Calculated properties

Cd2SO (space group P-4m2)
functional: optB88-vdW
calculated electronic band gap: 0.00 eV

ordered SnS0.5Se1.5, isolated sheet
functional: TPSS
calculated electronic band gap: 0.94 eV

Cd3SSeTe (space group Imm2), (100) surface, 4.4 Å film
functional: PBEsol+D3(BJ)
calculated electronic band gap: 1.77 eV

(001)-oriented ScAlO3 surface (space group C2/m, #12), 5.8 Å thick layer
functional: PBE
calculated electronic band gap: 3.41 eV

quartz-type GeO2
functional: PBEsol
calculated electronic band gap: 3.19 eV
measured: band gap 6.6 eV (hexagonal, quartz type)

LaPtSb (space group F-43m, #216)
functional: PBEsol0
calculated electronic band gap: 1.71 eV

(001)-oriented AlPO4 surface (space group P21, #4), 9.0 Å thick layer
functional: PBE+D3(BJ)
calculated electronic band gap: 3.73 eV
measured: bulk AlPO4 (phase not stated): optical gap 8.1 eV

TeSe2 (space group P1, #1)
functional: PBE0@PBE
calculated electronic band gap: 1.70 eV

PtPdSi2 (space group Pmc21), (010) surface, 18.2 Å film
functional: PBEsol
calculated electronic band gap: 0.00 eV

MoSeTe (space group Pmn21), sheet, 3 layers
functional: LDA
calculated electronic band gap: 0.00 eV

(010)-oriented Al3Ga3As4Sb2 surface (space group Cm, #8), 18.8 Å thick layer
functional: HSE06@PBE
calculated electronic band gap: 1.17 eV

(10-10)-oriented FeSe surface (space group P63mc, #186), 6.8 Å thick layer
functional: PBE
remark: not the ground state
calculated electronic band gap: 0.00 eV

Ge4H, isolated sheet, outermost H replaced by Br
functional: HSE06
calculated electronic band gap: 0.84 eV

GeSiO4 (space group P21), (001) surface, 21.1 Å film
functional: HSE06@PBE
calculated electronic band gap: 4.82 eV

TaNbO5 (space group Cm, #8)
functional: HSE06
calculated electronic band gap: 3.44 eV

(010)-oriented SnGeSiN4 surface (space group P21/m, #11), 6.3 Å thick layer
functional: HSE03
calculated electronic band gap: 1.51 eV

2H-WS2 (space group P63/mmc), sheet, 1 layer
functional: LDA
calculated electronic band gap: 2.00 eV
measured: WS2 (P63/mmc): optical gap 2.01 eV (nanostructure, 1 layer, photoluminescence)

CuPt-ordered GaAlAs2 (space group R3m)
functional: HSE06
calculated electronic band gap: 1.49 eV

WS3 (space group P4/ncc, #130)
functional: SCAN
calculated electronic band gap: 1.02 eV

GeSi2C2Sn (space group P3m1), (11-20) surface, 3.5 Å film
functional: PBEsol
calculated electronic band gap: 0.91 eV

CsRbAgSbCl6 (space group F-43m)
functional: PBEsol
calculated electronic band gap: 1.11 eV

(11-20)-oriented ordered Cd0.5Zn0.5O surface (space group P3m1, #156), 3.4 Å thick layer
functional: PBE
calculated electronic band gap: 1.48 eV

CdCl2 (space group R-3m, #166)
functional: r2SCAN+D3(BJ)
calculated electronic band gap: 4.05 eV
measured: band gap 6.4 eV (single crystal, near-normal-incidence reflectance)

In6TeS5, isolated sheet
functional: HSE06
calculated electronic band gap: 2.50 eV